Calculated properties

When Ca$_2$Fe$_2$O$_5$ in Ima2 is calculated with r2SCAN+U, the total magnetic moment per atom is 0.00 Bohr magnetons per atom.

When NaCaRh$_4$ in F$\bar{4}$3m is calculated with DFT (r2SCAN), the total magnetic moment per atom is 0.21 Bohr magnetons per atom.

When VTcCl6 in P-1 is calculated with r2SCAN+U, the total magnetic moment per atom is 0.00 Bohr magnetons per atom.

We ran r2SCANh on RaTiO$_3$ in Cmcm and found that its total magnetic moment per atom is 0.00 Bohr magnetons per atom.

When Mg$_4$Pd$_7$As$_6$ in Im$\bar{3}$m is calculated with DFT (PBE), the total magnetic moment per atom is 0.00 Bohr magnetons per atom.

When NaLiFeO3 in Fdd2 is calculated with r2SCAN+U (remark: the magnetic order is undecided), the total magnetic moment per atom is 0.17 Bohr magnetons per atom.

We ran r2SCAN+D4 on Hg$_4$SF$_2$ in Pnn2 and found that its total magnetic moment per atom is 0.00 Bohr magnetons per atom.

We ran r2SCAN+U on Mn$_2$O$_3$ in Pca2$_1$ and found that its total magnetic moment per atom is 0.00 Bohr magnetons per atom.

When Li$_4$Ag$_2$In in C2/m is calculated with r2SCAN+rVV10, the total magnetic moment per atom is 0.00 Bohr magnetons per atom.

We ran DFT (PBE) on orthorhombic perovskite CaRuO$_3$ and found that its total magnetic moment per atom is 0.40 Bohr magnetons per atom.

When BiFeO$_3$ in R3m is calculated with r2SCAN+U, the total magnetic moment per atom is 0.00 Bohr magnetons per atom. When BiFeO3 (perovskite) is measured, the saturation moment per atom is 0.01 μB (in a saturating field, 5 K, weak ferromagnetism of canted antiferromagnet, epitaxial film, SQUID magnetometry).

We ran r2SCAN+U on Sr$_2$CoTcO$_5$ in Pnma and found that its total magnetic moment per atom is 0.00 Bohr magnetons per atom.

When Na$_4$Al$_3$Si$_3$O$_{12}$Cl in P$\bar{4}$3n is calculated with DFT (r2SCAN), the total magnetic moment per atom is 0.00 Bohr magnetons per atom.

When UMoB4 in Cmmm is calculated with DFT (PBEsol) (remark: the magnetic order is undecided), the total magnetic moment per atom is 0.03 Bohr magnetons per atom.

When L10 FePt in P4/mmm is calculated with DFT (r2SCAN), the total magnetic moment per atom is 1.78 Bohr magnetons per atom. When it is measured, the net moment is 1.7 μB/atom.

When AuAlS$_2$ in P3$_2$21 is calculated with r2SCAN+rVV10, the total magnetic moment per atom is 0.00 Bohr magnetons per atom.